Q: What does B3LYP give for cubic CaZrO3 (Pm-3m)?
A: The volume is 14.1 A^3/atom.
As measured, it has a volume of 12.99 Å³/atom (diffraction).

Q: What does LAK give for AlClO (No. 59)?
A: The volume is 15.0 A^3/atom.
As measured, it has a volume of 16.71 Å³/atom (diffraction).